Computed values

Within PET-OMat-S (machine-learned potential), V3Mo5 [P4/mmm] (remark: without LO-TO splitting) is found to have a highest phonon wavenumber at q = 0 (without LO–TO splitting) of 294 cm⁻¹.
LaPd2Al2 [P4/nmm] (under biaxial strain of +1.5% in the (001) plane) was studied in r²SCAN (remark: without LO-TO splitting), where its highest phonon wavenumber at q = 0 (without LO–TO splitting) equals 306 cm⁻¹.
Within GGA-PBEsol, LaIr2Zn2 [I4/mmm] (remark: without LO-TO splitting) is found to have a highest phonon wavenumber at q = 0 (without LO–TO splitting) of 196 cm⁻¹.
Na2AgF3 [P-3m1] was studied in GGA-PBEsol (remark: without LO-TO splitting), where its highest phonon wavenumber at q = 0 (without LO–TO splitting) equals 364 cm⁻¹.
Within MACE-MPA-0 (machine-learned potential), Ta3Co2Cu [P4/mmm] (remark: without LO-TO splitting) is found to have a highest phonon wavenumber at q = 0 (without LO–TO splitting) of 207 cm⁻¹.
Within PET-OMAD-S (machine-learned potential), Hf5MoC6 [C2/m] (remark: without LO-TO splitting) is found to have a highest phonon wavenumber at q = 0 (without LO–TO splitting) of 687 cm⁻¹.
Within EAM (force field), Ta8CoPd3 [P4/mmm] (remark: doubtful: it relaxed to a cell whose proportions differ from the given one's by over 8%; without LO-TO splitting) is found to have a highest phonon wavenumber at q = 0 (without LO–TO splitting) of 243 cm⁻¹.
Within GGA-PBEsol, Mn2In3 [P4/m] (remark: not the ground state; without LO-TO splitting) is found to have a highest phonon wavenumber at q = 0 (without LO–TO splitting) of 197 cm⁻¹.
NbPd2Al [P4/mmm] was studied in GGA-PBEsol (remark: without LO-TO splitting), where its highest phonon wavenumber at q = 0 (without LO–TO splitting) equals 312 cm⁻¹.
Ru3Cu2Si5 [R-3m] was studied in PET-OMat-S (machine-learned potential) (remark: without LO-TO splitting), where its highest phonon wavenumber at q = 0 (without LO–TO splitting) equals 317 cm⁻¹.
rocksalt LaP [Fm-3m] was studied in GGA-PBEsol (remark: without LO-TO splitting), where its highest phonon wavenumber at q = 0 (without LO–TO splitting) equals 167 cm⁻¹.
Within MACE-MPA-0 (machine-learned potential), LiTiPb2O6 [I4/m] (remark: without LO-TO splitting) is found to have a highest phonon wavenumber at q = 0 (without LO–TO splitting) of 685 cm⁻¹.
Pd8In2SnPbSb4 [Cmmm] was studied in SevenNet-l3i5 (machine-learned potential) (remark: without LO-TO splitting), where its highest phonon wavenumber at q = 0 (without LO–TO splitting) equals 191 cm⁻¹.
In5Te6 [C2/m] was studied in GGA-PBEsol (remark: without LO-TO splitting), where its highest phonon wavenumber at q = 0 (without LO–TO splitting) equals 139 cm⁻¹.
Within PET-MAD-S 1.6 (machine-learned potential), WV2Ge2Si4 [C2/m] (remark: without LO-TO splitting) is found to have a highest phonon wavenumber at q = 0 (without LO–TO splitting) of 423 cm⁻¹.
Experiment gives unstrained PdS (tetragonal PdS, P42/m) a highest zone-centre phonon of 400.1 cm⁻¹ (ceramic, 10 K, Raman scattering). PdS [P6_3/mmc] (+2% equibiaxial strain in (0001), other strain components zero) was studied in MACE-MPA-0 (machine-learned potential) (remark: without LO-TO splitting), where its highest phonon wavenumber at q = 0 (without LO–TO splitting) equals 187 cm⁻¹.
Mn6SSe4Te [P3m1] was studied in MACE-MPA-0 (machine-learned potential) (remark: without LO-TO splitting), where its highest phonon wavenumber at q = 0 (without LO–TO splitting) equals 261 cm⁻¹.
K2ZrTaS6 [Fm-3m] was studied in MACE-MPA-0 (machine-learned potential) (remark: without LO-TO splitting), where its highest phonon wavenumber at q = 0 (without LO–TO splitting) equals 419 cm⁻¹.
PdPtSi2 [Pmc2_1] was studied in HSE (remark: without LO-TO splitting), where its highest phonon wavenumber at q = 0 (without LO–TO splitting) equals 401 cm⁻¹.
Cs4AuI2Cl [P-1] was studied in PET-MAD-S 1.6 (machine-learned potential) (remark: without LO-TO splitting), where its highest phonon wavenumber at q = 0 (without LO–TO splitting) equals 97 cm⁻¹.
Ba5Bi4 [Cmce] was studied in SevenNet-0+D3(BJ) (machine-learned potential) (remark: without LO-TO splitting), where its highest phonon wavenumber at q = 0 (without LO–TO splitting) equals 74 cm⁻¹.
V5Ru4Co [P4/mmm] was studied in PET-OMat-S (machine-learned potential) (remark: without LO-TO splitting), where its highest phonon wavenumber at q = 0 (without LO–TO splitting) equals 267 cm⁻¹.
Within SevenNet-l3i5 (machine-learned potential), NbSi3C2Ge2 [P-4m2] (remark: without LO-TO splitting) is found to have a highest phonon wavenumber at q = 0 (without LO–TO splitting) of 850 cm⁻¹.
Within PET-OMat-S (machine-learned potential), CScMo [P3m1] (remark: without LO-TO splitting) is found to have a highest phonon wavenumber at q = 0 (without LO–TO splitting) of 580 cm⁻¹.